Calculated properties

- CuHg2GaTe4 (Cm, monoclinic): HSE06 theoretical smallest direct gap 0.248 eV
- β-cristobalite SiO2 (I-42d, tetragonal): PBEsol (remark: doubtful) Poisson's ratio (Hill average) 0.044 [lab value: SiO2 (amorphous, fused silica): Poisson's ratio = 0.167]
- KNa2Hg3SbP (R3m), on the lattice of KNa2Au3SbP: BEEF-vdW theoretical band gap 0.00 eV
- In4GaP4Bi (Imm2): PET-MAD-S 1.6 (machine-learned potential) shear modulus (Hill average) 25.13 GPa, Young's modulus (Hill average) 66.14 GPa, Poisson's ratio (Hill average) 0.316, longitudinal speed of sound in a polycrystal 4.169 km/s, transverse speed of sound in a polycrystal 2.164 km/s, elastic Debye temperature 241.3 K
- alpha-V2O5, -0.5% biaxial strain in the (001) plane: HSE06 theoretical band gap 3.48 eV [lab value: unstrained V2O5 (orthorhombic layered (Pmmn)): optical gap = 2.38 eV (optical reflectance)]
- MgYAu2Cd2 (P-3m1), +1.5% biaxial strain in the (0001) plane: HSE06 density of states within about 0.2 eV of the Fermi level 0.401 states/eV per atom, energy relative to the unstrained cell 5.790 meV/atom, mean in-plane stress, positive in tension 2.817 GPa
- AlB2N3 (I-4m2), +0.75% biaxial strain in the (110) plane: HSE12 theoretical band gap 4.84 eV
- TiMoSi (P-62m, hexagonal): PBEsol (remark: doubtful) resistivity from phonons at 300 K (in the basal plane) 200.7 μΩ cm, resistivity from phonons at 300 K (along c) 69.74 μΩ cm, electron-phonon coupling constant λ 1.228, electrons' mean free path at 300 K 1.260 nm
- In4NAs3 (R3m, rhombohedral), -1.6% biaxial strain in the (0001) plane: HSE06 density of states within about 0.2 eV of the Fermi level 0.066 states/eV per atom, energy relative to the unstrained cell 5.152 meV/atom, mean in-plane stress, positive in tension -2.079 GPa
- Ga3Al2N4P (R3m, rhombohedral), +0.5% biaxial strain in the (10-10) plane: PET-OMAD-S (machine-learned potential) lowest optical phonon at the zone centre (negative if imaginary) 71.09 cm⁻¹
- Ti4C2GeZn (P-6m2, hexagonal): PBEsol density of states within about 0.2 eV of the Fermi level 0.509 states/eV per atom, shear modulus (Hill average) 96.58 GPa, Young's modulus (Hill average) 238.1 GPa, elastic constant C11 304.1 GPa, elastic constant C12 84.98 GPa, elastic constant C13 73.57 GPa
- cubic TiAl3: BEEF-vdW (remark: without LO-TO splitting) highest zone-center phonon frequency 353 cm⁻¹
- ScYInGa (P4mm, tetragonal), on the lattice of LaYInGa: r2SCAN density of states within about 0.2 eV of the Fermi level 0.642 states/eV per atom, mean Fermi velocity 4.304 10⁵ m/s, Drude plasma energy (mean over directions) 4.141 eV, Drude plasma energy (in the basal plane) 4.202 eV, Drude plasma energy (along c) 4.016 eV, resistivity times mean free path, ρλ (mean over directions) 15.87 10⁻¹⁶ Ω m²
- Pd5Sn (C2/m, monoclinic), +1.5% biaxial strain in the (010) plane: AM05 density of states within about 0.2 eV of the Fermi level 0.756 states/eV per atom
- 2H-WTe2 (P6_3/mmc, hexagonal), +0.8% biaxial strain in the (0001) plane: evGW0@PBEsol theoretical band gap 1.12 eV [lab value: WTe2 (1T' monolayer, Pmn21): band gap = 0.06 eV (monolayer, film, ARPES)]
- L12 PtCu3: SevenNet-0 (machine-learned potential) formation energy -0.12 eV per atom [lab value: formation enthalpy = -43.19 kJ/mol (powder, direct synthesis calorimetry)]
- BaMgAl (I4/mmm, tetragonal), +1% uniaxial strain along [110]: PET-OMAD-S (machine-learned potential) energy relative to the unstrained cell 0.372 meV/atom, uniaxial stress, positive in tension 0.387 GPa
- AgP2 (P21/c): PET-MAD-S 1.6 (machine-learned potential) volume 19.0 Å³ per atom [lab value: volume = 18.76 Å³/atom (diffraction)]
- Ti2N2O (I4/mmm, tetragonal): LDA theoretical band gap 0.48 eV
- CaNi2As2 (P-3m1): PBEsol density of states within about 0.2 eV of the Fermi level 0.588 states/eV per atom, Drude plasma energy (mean over directions) 4.763 eV, Drude plasma energy (in the basal plane) 5.236 eV, Drude plasma energy (along c) 3.636 eV, resistivity times mean free path, ρλ (mean over directions) 11.72 10⁻¹⁶ Ω m², resistivity times mean free path, ρλ (in the basal plane) 9.708 10⁻¹⁶ Ω m² [lab value: CaNi2As2 (I4/mmm): plasma energy = 4.34 eV (single crystal, in the basal plane, 300 K, ab-plane reflectance)]
- Ba3CaFe2S9 (P3m1): PBEsol (remark: not the ground state) density 4.367 g/cm³, mean distance to the nearest neighbour 2.477 Å, lattice constant a 6.670 Å, lattice constant c 8.412 Å, mean distance from the S site to its first shell of neighbours 2.268 Å
- La4S4TeSe (C2/m, monoclinic): r2SCAN highest zone-centre vibration of the computed cell 289.4 cm⁻¹, energy of mixing from La2S2Te and La2S2Se in the Immm structure 9.552 meV/atom
- GaAl4P5 (I-4, tetragonal): PBEsol theoretical smallest direct gap 1.932 eV
- Li2Ba2PAs (P-6m2, hexagonal): HSE06 theoretical band gap 1.61 eV